DFT (LDA) gives Tl2Ga2SSe3 [P3m1] (at 1 GPa) a V/N of 24.9 Å³ per atom. When unstrained AgBr (Fm-3m) is measured, the volume is 24.04 Å³/atom (diffraction). GFN1-xTB (tight binding) predicts that AgBr [F-43m] (+1.5% biaxial strain in the (001) plane) has a V/N of 31.8 Å³ per atom. DFT-PBE gives Ti2SiGe [Pmmm] (-1.5% biaxial strain in the (001) plane) a V/N of 15.3 Å³ per atom. DFT-PBEsol gives orthorhombic Sn2MgO5 [#63] (at p = 5 GPa) a V/N of 12.7 Å³ per atom. Experiment gives unstrained TiO2 (P42/mnm) a volume of 10.39 Å³/atom (diffraction). GFN1-xTB (tight binding) gives rutile TiO2 [P42/mnm] (-2% uniaxial strain along [001]) a V/N of 9.2 Å³ per atom. DFT-PBE gives trigonal ZnCdS2 [#156] (-2.4% (10-10) biaxial strain) a V/N of 22.5 Å³ per atom. PET-OMat-S (machine-learned potential) gives V3Mn3Sn2 [P-6m2] a V/N of 14.5 Å³ per atom. DFT-PBEsol predicts that rhombohedral AuNaC2N2 [#148] (-1% (0001) biaxial strain) has a V/N of 16.7 Å³ per atom. MEAM (force field) predicts that tetragonal Ni3Co3Mn2 [#115] (uniaxial strain ε = +1% along [001]) has a V/N of 11.3 Å³ per atom. In experiments on CdO (Fm-3m), the volume is 12.95 Å³/atom (diffraction). DFT (LDA) predicts that tetragonal CdO (cadmium(II) oxide) [#136] has a V/N of 16.4 Å³ per atom. PET-OMat-S (machine-learned potential) predicts that Pb4Zn2SeTe5 [Pm] has a V/N of 34.5 Å³ per atom. PBE+D3(BJ) gives W3SnSSe7 [P3m1] a V/N of 20.6 Å³ per atom. DFT-PBEsol gives monoclinic Mo3TiN4 [#12] a V/N of 9.7 Å³ per atom. DFT-PBEsol predicts that cubic WBa3S6 [#225] (at p = 3 GPa) has a V/N of 26.7 Å³ per atom. PET-MAD-S 1.6 (machine-learned potential) gives YAl2N3 [P-3m1] a V/N of 10.3 Å³ per atom. DFT-PBE gives rhombohedral In3AlGa4As8 [#160] a V/N of 26.0 Å³ per atom.